crystal, space group, system, method, remark, result, lab value
calcium nitride chloride (Ca2NCl), P63/mmc, -, evGW@r2SCAN, -, calculated Eg (direct) 4.487 eV, -
antimony sulfobromide (SbSBr), C2/m, under an applied pressure of 4 GPa, DFT (LDA), -, cell volume per atom 23.0 Å³ per atom, SbSBr (Pnma) at ambient pressure: volume = 26.18 Å³/atom (diffraction)
AlNiRuSc, F-43m, -, RPA@r2SCAN, doubtful: it includes the strain energy of another functional's geometry, enthalpy of formation -0.63 eV atom⁻¹, -
Bi7SbO12, P1, -, TASK, -, directionally averaged hole effective mass (harmonic mean) 1.187 m0, -
RbBe4As3, P4/mmm, -, DFT-PBEsol, -, directionally averaged hole effective mass (harmonic mean) 0.247 m0; polycrystalline shear modulus in the Voigt-Reuss-Hill approximation 34.14 GPa; E_VRH 82.96 GPa; elastic modulus C11 137.9 GPa; elastic modulus C12 6.61 GPa, -
ordered Zn0.5Cd0.5SnP1.5As0.5, P1, "ε_biax = +2% in the (001) plane, all other strains zero", LAK, -, calculated Eg (direct) 0.953 eV, -
hexagonal FeInO3, P63/mmc, -, HSE12s, not the ground state, net magnetization 1.00 μB per atom, -
Pt2CuAl4, P4/mmm, -, HSE12, -, mean density of states in a window of roughly ±0.2 eV centred on EF 0.263 states/eV per atom, -
TaNbCSe2, P3m1, -, BEEF-vdW, -, calculated energy gap 0.00 eV, -
SnZr3, Pmmn, -, DFT-PBEsol, -, total EPC strength λ 0.609; mean free path of electrons at 300 K 2.390 nm, -
NbHfC2, R3m, -, PET-OMat-S (machine-learned potential), -, cell volume per atom 12.3 Å³ per atom, -
TiV5, P-3m1, -, BEEF-vdW, -, mean density of states in a window of roughly ±0.2 eV centred on EF 1.840 states/eV per atom, -